{"compound": "orthorhombic Mg2CdSe2S", "space_group": "#36", "method": "MACE-MPA-0 (machine-learned potential)", "shear modulus (VRH average) [GPa]": 16.22, "polycrystalline Young's modulus (Hill) [GPa]": 43.61, "frequency of the highest optical mode at Γ in the computed cell [1/cm]": 313.6, "enthalpy of mixing ΔH_mix from the Cmc21 end members Cd3Se2S and Mg3Se2S [meV/atom]": 8.656, "Poisson's ratio (Hill)": 0.344, "polycrystalline P-wave velocity [km/s]": 4.340}
{"compound": "C54 TiSi2", "space_group": "Fddd", "system": "(001) surface, 8.5 Å film", "method": "r2SCAN meta-GGA", "average DOS within approximately ±0.2 eV of the Fermi level [states/eV per atom]": 0.677}
{"compound": "trigonal ordered Cd0.5Hg0.5Se0.5Te0.5", "space_group": "#156", "system": "(11-20)-oriented surface, 4.5 Å film", "method": "DFT (PBEsol)", "valence band maximum below the vacuum level [eV]": 5.49}
{"compound": "orthorhombic ordered TiNCl0.5Br0.5", "space_group": "#25", "system": "free-standing 2D crystal, 1 layer", "method": "PBE+D3(BJ)", "cleaving energy [J/m²]": 0.28}
{"compound": "SnPtSSe3", "space_group": "Pm", "system": "sheet, 4 layers", "method": "DFT (PBEsol)", "remark": "doubtful", "valence band maximum below the vacuum level [eV]": 4.80}
{"compound": "tetragonal Ti2HfCN2", "space_group": "#139", "system": "Se_C, 1 in 5", "method": "r2SCAN meta-GGA", "average DOS within approximately ±0.4 eV of the Fermi level [states/eV per atom]": 0.354}
{"compound": "orthorhombic BiSeCl", "space_group": "#62", "system": "neutral V_Se, 24-atom cell, from the pure elements", "method": "revPBE+D3(BJ)", "remark": "doubtful: it includes the strain energy of another functional's geometry", "ΔEf [eV]": 1.66}
{"compound": "orthorhombic BiSeI", "space_group": "#62", "system": "neutral V_Bi, 24-atom cell", "method": "DFT-LDA", "remark": "doubtful: the moment doesn't fit the electron count, so bands are partly filled on this k-mesh", "total spin magnetic moment of the cell [μB]": 0.564, "maximum local spin moment [μB]": 0.193}
{"compound": "CoNi2Si6", "space_group": "P-3m1", "method": "DFT (PBE)", "a-axis lattice constant [Å]": 3.821, "unit-cell parameter c [Å]": 9.334}
{"compound": "monoclinic ZrSe3", "space_group": "#11", "system": "free-standing 2D crystal, 2 layers", "experiment": "bulk ZrSe3 (P21/m): band gap 1.1 eV (single crystal, 295 K, optical absorption)", "method": "rev-vdW-DF2", "computed energy gap [eV]": 0.00}
{"compound": "CoCu", "space_group": "C2/m", "system": "(100) surface, 8.2 Å film", "method": "PET-OMat-S (machine-learned potential)", "γ_surf [J/m²]": 1.63}
{"compound": "MoGe2", "system": "thin (001)-oriented layer, about 12 Å thick, with As for the outermost Ge", "method": "PBEsol+SOC", "average DOS within approximately ±0.2 eV of the Fermi level [states/eV per atom]": 0.782}
{"compound": "CaC2-II", "space_group": "#15", "system": "(010)-oriented surface, 8.2 Å film", "method": "DFT (PBEsol)", "electron affinity (EA) [eV]": 3.40}
{"compound": "CsCl-type KI", "system": "(110)-oriented surface, 15.4 Å film", "experiment": "KI (Fm-3m): ionisation energy 7.3 eV (photoemission threshold)", "method": "HSEsol", "valence band maximum below the vacuum level [eV]": 5.76}
{"compound": "cubic CaCl2", "space_group": "#225", "experiment": "CaCl2 (Pnnm): volume 28.09 Å³/atom (diffraction)", "method": "DFT (PBE)", "volume [Å³ per atom]": 25.5}
{"compound": "triclinic ZrGe2Si3O12", "space_group": "#1", "method": "r2SCAN meta-GGA", "density ρ [g/cc]": 3.383, "average distance from each atom to its closest neighbor [Å]": 1.662, "a-axis lattice constant [Å]": 5.140, "lattice constant b [Å]": 5.623, "unit-cell parameter c [Å]": 8.732, "mean nearest-neighbour (NN) distance of germanium for a coordination number of 4 [Å]": 1.742}
{"compound": "monoclinic Pb2P2S7", "space_group": "#5", "system": "(001)-oriented surface, 21.8 Å film", "method": "PW91", "electron affinity (EA) [eV]": 3.73}
{"compound": "Li4B2O5", "space_group": "C2/c", "method": "DFT (PBE)", "density ρ [g/cc]": 2.138, "average distance from each atom to its closest neighbor [Å]": 1.586, "a-axis lattice constant [Å]": 9.470, "lattice constant b [Å]": 7.054, "unit-cell parameter c [Å]": 6.330, "cell angle beta (conventional cell) [degrees]": 108.1}
{"compound": "rhombohedral Bi2FeAlO6", "space_group": "#146", "system": "Sn_Bi (site 1 of 2), 1 in 8", "method": "DFT (PBEsol)", "total spin magnetic moment of the cell [μB]": 19, "maximum local spin moment [μB]": 3.920}
{"compound": "TiCu2", "system": "thin (001)-oriented layer, about 9 Å thick (on the ordered crystal's own axes), with Co for the outermost Cu", "method": "DFT-LDA", "average DOS within approximately ±0.2 eV of the Fermi level [states/eV per atom]": 1.019, "spin polarization P close to the Fermi level [%]": -19.73, "maximum local spin moment [μB]": 0.414}
{"compound": "CuPt-ordered In2PAs", "space_group": "R3m", "system": "(11-20) surface, 4.2 Å film", "method": "PET-OMat-S (machine-learned potential)", "γ_surf [J/m²]": 0.41}
{"compound": "PVO4", "space_group": "I-4", "method": "PET-OMat-S (machine-learned potential)", "remark": "without LO-TO splitting", "highest-frequency Γ mode without LO–TO splitting [1/cm]": 992}
{"compound": "trigonal ordered Ba0.5Sr0.5Ga1.5Al0.5", "space_group": "#156", "system": "Na_Sr, 1 in 4", "method": "revPBE", "remark": "doubtful: it includes the strain energy of another functional's geometry", "energy of substitution [eV]": 1.32}
{"compound": "rhombohedral InGaNAs", "space_group": "#160", "system": "neutral As_Ga, 28-atom cell, from the pure elements", "method": "PET-OMat-S (machine-learned potential)", "ΔEf [eV]": 1.66}
{"compound": "trigonal ordered Mg0.5Zn0.5S0.5Se0.5", "space_group": "#156", "system": "(11-20)-oriented surface, 10.1 Å film", "method": "PBE+U", "remark": "doubtful: it includes the strain energy of another functional's geometry", "γ_surf [J/m²]": 0.41}
{"compound": "Co", "system": "thin (0001)-oriented layer, about 14 Å thick, with Ag for the outermost Co", "method": "DFT (PBE)", "magnetic moment [Bohr magnetons per atom]": 1.12}
{"compound": "PdAu", "system": "thin (11-20)-oriented layer, about 7 Å thick ({110} on the underlying cubic axes), with Pt for the outermost Pd", "method": "DFT (PBEsol)", "WF [eV]": 5.17}
{"compound": "trigonal ordered ZnS0.5Se0.5", "space_group": "#156", "system": "(11-20)-oriented surface, 3.9 Å film", "method": "DFT-LDA", "electron affinity (EA) [eV]": 3.11}
{"compound": "SnPtS4", "space_group": "P2/m", "system": "under -2.25% of biaxial strain in the (001) plane ({10-10} on the underlying hexagonal axes)", "method": "PBE+D3(BJ)", "a-axis lattice constant [Å]": 5.181, "lattice constant b [Å]": 3.547, "unit-cell parameter c [Å]": 6.316}
{"compound": "ordered InTe0.75S0.25", "system": "free-standing 2D crystal", "method": "HSE06 hybrid DFT", "computed energy gap [eV]": 2.04}
{"compound": "bcc Nb", "system": "neutral V_Nb, 32-atom cell, from the pure elements", "experiment": "Nb (Im-3m): vacancy formation energy 2.65 eV (by positron annihilation)", "method": "SevenNet-0 (machine-learned potential)", "ΔEf [eV]": 2.82}
{"compound": "cubic CuAg3I4", "space_group": "#215", "method": "GFN1-xTB (tight binding)", "orientationally averaged effective hole mass (harmonic average) [m0]": 0.709, "shear modulus (VRH average) [GPa]": 10.81, "polycrystalline Young's modulus (Hill) [GPa]": 30.03, "frequency of the highest optical mode at Γ in the computed cell [1/cm]": 172.4, "enthalpy of mixing ΔH_mix from the F-43m end members CuI and AgI [meV/atom]": -8.190, "Poisson's ratio (Hill)": 0.389}